Calculated properties

At the DFT (LDA) level, the (110) surface of MgVO3 (Cmcm) (18.6 Å film) (remark: doubtful: it includes the strain energy of another functional's geometry) shows a surface energy σ of 1.5 J m-2. Experimentally, LaAlO3 (R-3c) has a band gap of 5.6 eV (single crystal, optical measurement). According to HSE12s, rhombohedral perovskite lanthanum aluminum oxide has a calculated largest gap near E<sub>F</sub> of 5.759 eV and a calculated energy gap between occupied and unoccupied states of 5.759 eV. According to vdW-DF-C09, Ba<sub>2</sub>CaAg<sub>2</sub>S<sub>4</sub>(010) surface (C2/m, no. 12) (t<sub>film</sub> = 4.0 Å) has an E<sub>vac</sub> − E<sub>CBM</sub> of 1.5 eV. At the DFT (r2SCAN) level, the (110) surface of TiAg2Al (P4/mmm) (4.2 Å film) (remark: doubtful) shows a spin polarisation of the electronic states near the Fermi level of -1.17 %. According to DFT-PBEsol, a (001) thin film of molybdenum disilicide (approx. thickness 8 Å, Al instead of the outermost Si) has a ⟨d<sub>NN</sub>⟩ of 2.586 Å, a vertical distance between the top and bottom atoms of 6.558 Å and a nearest-neighbour distance from a substitution site to the rest of the slab of 2.609 Å. According to MEAM (force field), Pt<sub>3</sub>Ni<sub>5</sub> (P4/mmm, no. 123) has an average volume per atom of 13 Å^3/atom. At the SevenNet-l3i5 (machine-learned potential) level, a Si dopant on a Pd site in L12 FePd<sub>3</sub> (1/24 substitution) shows an energy of substitution of -0.8 eV. According to hybrid DFT (HSE06), Nb<sub>3</sub>ON<sub>2</sub> (P4/mmm, no. 123) has a calculated band-gap energy of 0.0 eV. At the hybrid DFT (HSE06) level, neutral antisite Ga on the In sublattice (site 2 of 3) in In<sub>2</sub>GaPAs<sub>2</sub> (P1, no. 1) (36-atom cell, μ<sub>i</sub> = μ<sub>i</sub>(pure element)) (remark: doubtful: it includes the strain energy of another functional's geometry) shows an E<sub>f</sub> of -0.1 eV. According to MVS, a 2D sheet of TaMoS<sub>3</sub>Se (Cm, no. 8) (number of layers: 3) (remark: doubtful) has an electron work function of 6.1 eV. At the MS-PBEl level, a Bi dopant on a Pd site in CsCl-type PdAl (1/16 substitution) (remark: doubtful: it includes the strain energy of another functional's geometry) shows an energy of substitution of 4.2 eV. According to DFT-PBEsol, a N dopant on a S site (site 4 of 4) in In<sub>3</sub>GaS<sub>4</sub>Te<sub>2</sub> (Cm, no. 8) (1/12 substitution) has an electronic density of states near the Fermi level (within about 0.4 eV) of 0.124 states/eV per atom. At the hybrid DFT (HSE06) level, a (110)-oriented surface of potassium tetrafluoropalladate(II) (C2/m, no. 12) (t<sub>film</sub> = 5.0 Å) shows a ⟨d<sub>NN</sub>⟩ of 2.146 Å, a distance between the top and bottom atomic planes of the slab of 3.640 Å and a minimum interatomic distance of 1.962 Å. According to optB88-vdW, the (001) surface of YAgSe2 (P212121) (13.6 Å film) has an IP of 6.1 eV. At the DFT (r2SCAN) level, Cu substituting for Ni in SrPtNiGa2 (Cmme) (1 in 6) shows a unit cell dimension a of 6.148 Å, a b-axis lattice constant of 6.149 Å, a lattice constant c of 9.974 Å, an average distance from the dopant site to its 4 nearest neighbors of 2.457 Å and a volume change per atom of 0.507 %. At the r2SCAN-L level, MnCo4Ga3 (R-3m) shows an electronic density of states near the Fermi level (within about 0.4 eV) of 0.625 states/eV per atom, a spin polarisation of the electronic states near the Fermi level of 22.73 % and a largest on-site spin moment of 3.164 μ_B. At the hybrid DFT (HSE06) level, a Sn dopant on a Bi site in SrAgBiSe<sub>3</sub> (P2<sub>1</sub>/m, no. 11) (1/4 substitution) shows an energy of substitution of 0.5 eV. At the GAM level, Sc<sub>4</sub>GeN<sub>3</sub> (P6<sub>3</sub>/mmc, no. 194) (remark: doubtful: it includes the strain energy of another functional's geometry) shows a formation enthalpy of -1.1 eV atom⁻¹. At the r2SCAN+rVV10 level, a Zr dopant on a Hf site in Hf<sub>2</sub>Co<sub>6</sub>B (P4/mmm, no. 123) (1/8 substitution) shows an energy of substitution of 0.2 eV. At the rMS-RPBEl level, Ag<sub>2</sub>HgGeS<sub>3</sub>Se(010) surface (Cm, no. 8) (t<sub>film</sub> = 15.9 Å) shows an E<sub>vac</sub> − E<sub>CBM</sub> of 4.9 eV. At the DFT (r2SCAN) level, MnIr<sub>3</sub>(111) surface (Pm-3m, no. 221) (t<sub>film</sub> = 4.4 Å) shows an electronic density of states near the Fermi level (within about 0.2 eV) of 0.766 states/eV per atom, a spin polarisation of the electronic states near the Fermi level of 36.15 % and a largest on-site spin moment of 4.113 μ_B. At the r2SCAN+rVV10 level, Rb<sub>2</sub>PdCl<sub>3</sub>I (Amm2, no. 38) shows an average volume per atom of 33 Å^3/atom. At the DFT (r2SCAN) level, the (11-20) surface of Zr2AlN (R-3m) (9.6 Å film) shows a surface energy σ of 1.9 J m-2. According to DFT-PBEsol, scheelite lithium yttrium fluoride(001) surface (t<sub>film</sub> = 13.3 Å) has a surface energy σ of 0.7 J m-2.